{"compound": "CuIn2", "space_group": "Fm-3m", "method": "HISS", "remark": "without LO-TO splitting", "top zone-centre optical mode [cm⁻¹]": 155}
{"compound": "LaCuP2", "space_group": "I-4m2", "method": "DFT-PBEsol", "C13 [GPa]": 57.24, "C33 [GPa]": 158.6, "C44 [GPa]": 80.89, "ν_VRH": 0.225, "isotropic aggregate V_P [km s⁻¹]": 5.716, "transverse wave speed c_T in a polycrystalline solid [km s⁻¹]": 3.405}
{"compound": "NaIrTe2", "space_group": "P-3m1", "method": "SG4", "bulk modulus B [GPa]": 50}
{"compound": "HfZrSn2S8", "space_group": "I-4m2", "method": "GAM", "average volume per atom [Å³/atom]": 24.1}
{"compound": "AgCuGa2TeS3", "space_group": "Cm", "method": "PET-MAD-S 1.6+D3(BJ) (machine-learned potential)", "average volume per atom [Å³/atom]": 21.5}
{"compound": "InGa2P2Sb", "space_group": "Imm2", "method": "DFT-HSE06", "unit-cell edge length a [angstrom]": 4.090, "unit-cell parameter b [angstrom]": 4.127, "unit-cell parameter c [angstrom]": 17.59, "mass per unit volume [g/cm^3]": 4.898, "mean nearest-neighbour (NN) spacing [angstrom]": 2.473, "mean In–neighbor distance (4 nearest neighbors) [angstrom]": 2.648}
{"compound": "HfPd3", "space_group": "Pm-3m", "method": "DFT-HSE06", "average volume per atom [Å³/atom]": 15.8, "experiment": "HfPd3 (P63/mmc): volume 15.57 Å³/atom (diffraction)"}
{"compound": "L12 PtCu3", "method": "DFT-HSE06", "E_f [eV per atom]": -0.19, "experiment": "formation enthalpy -43.2 kJ/mol"}
{"compound": "Pb3GeSi6", "space_group": "R3m", "method": "optB88-vdW", "E_f [eV per atom]": 0.39}
{"compound": "YCo4Sn", "space_group": "Cmmm", "method": "DFT-r2SCAN", "mass per unit volume [g/cm^3]": 7.766, "mean nearest-neighbour (NN) spacing [angstrom]": 2.541, "unit-cell edge length a [angstrom]": 4.935, "unit-cell parameter b [angstrom]": 9.422, "unit-cell parameter c [angstrom]": 4.078, "mean Co–neighbor distance (8 nearest neighbors) [angstrom]": 2.535}
{"compound": "TiAuAl", "space_group": "F-43m", "method": "DFT-HSE06", "computed minimum vertical band gap [eV]": 1.261}
{"compound": "NaLi3B2F10", "space_group": "C2/m", "system": "+1% biaxial strain in the (001) plane, other dimensions held", "method": "PET-OMat-S (machine-learned potential)", "lowest Γ-point phonon frequency excluding acoustic modes (imaginary reported as negative) [cm⁻¹]": -101.9}
{"compound": "KLi2VO4", "space_group": "I-42m", "system": "at 2.5 GPa", "method": "DFT (LDA)", "computed minimum vertical band gap [eV]": 3.735}
{"compound": "ZrAl3-type Pd3In", "space_group": "I4/mmm", "method": "MS2", "average volume per atom [Å³/atom]": 15.7}
{"compound": "Li2Nb2Se3S", "space_group": "P3m1", "method": "PET-OMAD-S+D3(BJ) (machine-learned potential)", "lowest Γ-point phonon frequency excluding acoustic modes (imaginary reported as negative) [cm⁻¹]": 56.14}
{"compound": "W4Se3STe4", "space_group": "Pm", "method": "DFT-HSE06", "computed energy band gap [eV]": 1.01}